Simulation summary

## L12 ScAl$_3$ (No. 221)
r2SCAN results
G (polycrystalline average): 79.5 GPa
ν (polycrystalline): 0.171
elastic tensor component C$_{44}$: 80.6 GPa
elastic tensor component C$_{66}$: 80.6 GPa
expt.: shear modulus = 68 GPa (L1_2, 298 K), Poisson's ratio = 0.22 (L1_2, 298 K)

## wolframite-type ZnWO$_4$
r²SCAN+D4 results
G (polycrystalline average): 58.3 GPa
aggregate Young's modulus: 156 GPa
ν (polycrystalline): 0.343
elastic tensor component C$_{11}$: 248 GPa
elastic tensor component C$_{12}$: 117 GPa
elastic tensor component C$_{13}$: 128 GPa

## BaZnF$_4$ (No. 36)
PBE results
G (polycrystalline average): 22.4 GPa
aggregate Young's modulus: 59.2 GPa
ν (polycrystalline): 0.324
elastic tensor component C$_{11}$: 118 GPa
elastic tensor component C$_{12}$: 40.8 GPa
elastic tensor component C$_{13}$: 59.9 GPa

## Ru
PBE+D3 results
G (polycrystalline average): 212 GPa
aggregate Young's modulus: 525 GPa
ν (polycrystalline): 0.240
elastic tensor component C$_{11}$: 612 GPa
elastic tensor component C$_{12}$: 196 GPa
elastic tensor component C$_{13}$: 180 GPa
expt.: shear modulus = 170 GPa (hcp, 298 K, annealed), Young's modulus = 411.88 GPa, Poisson's ratio = 0.25 (hcp, 298 K, annealed), C11 = 563 GPa (hcp, 300 K), C12 = 187.4 GPa (hexagonal, single crystal, 293 K, ultrasonic), C13 = 168 GPa

## δ-MoN (No. 186)
revTPSS results
G (polycrystalline average): 226 GPa
aggregate Young's modulus: 560 GPa
ν (polycrystalline): 0.237
elastic tensor component C$_{11}$: 565 GPa
elastic tensor component C$_{12}$: 200 GPa
elastic tensor component C$_{13}$: 236 GPa
expt.: shear modulus = 190 GPa (ultrasonic sound velocities)

## Ag (Fm-3m)
r²SCAN+D3 results
G (polycrystalline average): 33.0 GPa
aggregate Young's modulus: 90.4 GPa
ν (polycrystalline): 0.367
elastic tensor component C$_{11}$: 136 GPa
elastic tensor component C$_{12}$: 102 GPa
elastic tensor component C$_{13}$: 102 GPa
expt.: shear modulus = 30.3 GPa (fcc), Young's modulus = 75.8 GPa (fcc, average), Poisson's ratio = 0.38 (298 K), C11 = 124 GPa (single crystal, 300 K), C12 = 90 GPa (fcc, single crystal)

## helvine (Be$_3$Mn$_4$Si$_3$O$_{12}$S)
r²SCAN+U results
G (polycrystalline average): 47.3 GPa
aggregate Young's modulus: 125 GPa
ν (polycrystalline): 0.327
elastic tensor component C$_{11}$: 171 GPa
elastic tensor component C$_{12}$: 95.5 GPa
elastic tensor component C$_{13}$: 95.5 GPa

## Ir
r²SCAN+D3 results
G (polycrystalline average): 248 GPa
aggregate Young's modulus: 614 GPa
ν (polycrystalline): 0.239
elastic tensor component C$_{11}$: 655 GPa
elastic tensor component C$_{12}$: 260 GPa
elastic tensor component C$_{13}$: 260 GPa
expt.: shear modulus = 209.6 GPa (polycrystal, 293 K), Young's modulus = 538 GPa (fcc, 298 K), Poisson's ratio = 0.26 (fcc, 293 K), C11 = 599.47 GPa (single crystal, 298 K), C12 = 242 GPa (single crystal, 300 K)